h-BN (P63/mmc), -1% biaxial strain in the (0001) plane by GW (G0W0@PBE) => theoretical minimum vertical band gap 5.221 eV; vs measured: BN (hexagonal (layered), P63/mmc): smallest direct gap = 6.42 eV (film, 300 K, photocurrent excitation spectroscopy)
wurtzite AlP (P63mc) by DFT-HSE06 => theoretical minimum vertical band gap 3.172 eV; vs measured: AlP (zincblende, F-43m): smallest direct gap = 3.62 eV (300 K, excitonic gap, photoluminescence)
ordered Sn$_{0.5}$Ge$_{0.25}$Si$_{0.25}$O$_{2}$ (I$\bar{4}$, no. 82), under biaxial strain of +1.6% in the (110) plane by HSE06@PBE => theoretical minimum vertical band gap 3.235 eV
ordered Ge$_{0.2}$Si$_{0.8}$C (I$\bar{4}$, no. 82) by DFT-PBEsol => theoretical minimum vertical band gap 1.966 eV
ordered ZrGe$_{0.5}$Si$_{0.5}$O$_{4}$ (Cmm2, no. 35) by HSE03 => theoretical minimum vertical band gap 4.040 eV
rock salt lead telluride, under biaxial strain of -0.5% in the (110) plane by DFT-PBE => theoretical minimum vertical band gap 0.783 eV; vs measured: unstrained PbTe (rocksalt, Fm-3m): smallest direct gap = 0.32 eV (300 K)
CaCd2P2 (P-3m1) by PBE+D3 => theoretical minimum vertical band gap 0.929 eV; vs measured: band gap = 1.58 eV (powder, photoluminescence)
Nb2O5 (Pbam), -0.75% biaxial strain in the (001) plane by DFT-HSE06 => theoretical minimum vertical band gap 3.924 eV; vs measured: unstrained Nb2O5 (orthorhombic, Pbam): band gap = 3.5 eV